Calculated properties

Al4SbPS3 (space group P-6m2)
functional: PET-OMAD-S (machine-learned potential)
volume: 20.4 Å³/atom

MgCu2-type SrAl2
functional: DFT-PBEsol
volume: 23.0 Å³/atom

In5P4Sb (space group R3m), -2% biaxial strain in the (11-20) plane
functional: GFN1-xTB (tight binding)
volume: 27.1 Å³/atom

lanthanum copper oxysulfide (space group P4/nmm), +1.5% uniaxial strain along [110]
functional: PET-MAD-S 1.6 (machine-learned potential)
volume: 16.8 Å³/atom
expt.: unstrained LaCuOS (P4/nmm): volume = 17.00 Å³/atom (diffraction)

ordered HfSSe0.5Te0.5 (space group P3m1)
functional: PBE+D3(BJ)
volume: 23.8 Å³/atom

TaVC2 (space group R-3m)
functional: DFT-PBE
volume: 10.2 Å³/atom

CuPt-ordered InP0.5As0.5, +1.5% biaxial strain in the (10-10) plane
functional: GFN1-xTB (tight binding)
volume: 27.6 Å³/atom

scandium thiophosphate (space group I-4)
functional: DFT-PBE
volume: 25.6 Å³/atom

TaW5N6 (space group Pm)
functional: DFT-PBE
volume: 10.5 Å³/atom

ordered Ge0.5Si0.5P0.5As0.5 (space group R3m)
functional: DFT (LDA)
volume: 19.8 Å³/atom

ordered InAl0.5Ga0.5O3 (space group Cm), +1.5% biaxial strain in the (100) plane
functional: PET-OMat-S (machine-learned potential)
volume: 12.4 Å³/atom

HfSnSe4 (space group P4/mmm)
functional: CHGNet 0.3.0 (machine-learned potential)
remark: doubtful: it relaxed to a cell whose proportions differ from the given one's by over 8%
volume: 25.5 Å³/atom

SnMoN2Br2 (space group P-6m2)
functional: DFT-PBE
volume: 22.1 Å³/atom

YSc2B3N6 (space group C2)
functional: DFT-PBEsol
volume: 12.7 Å³/atom

GaSbBN3 (space group P3m1)
functional: PET-OMAD-S (machine-learned potential)
volume: 11.0 Å³/atom

ordered CdS0.5Se0.5 (space group I2_12_12_1), +2% biaxial strain in the (001) plane
functional: PET-OMat-S (machine-learned potential)
volume: 28.3 Å³/atom